crystal & space group & case & method & computed minimum direct band gap [eV] & experimental value \\
\hline
Ga$_2$BAs$_3$ & P3m1 & - & hybrid DFT (HSE06) & 0.469 & - \\
cubic BaSnO$_3$ & - & -1% axial strain in the [001] direction & GLLB-SC & 3.294 & unstrained BaSnO3 (cubic perovskite, Pm-3m): smallest direct gap 3.57 eV (single crystal, 300 K, STEM-EELS) \\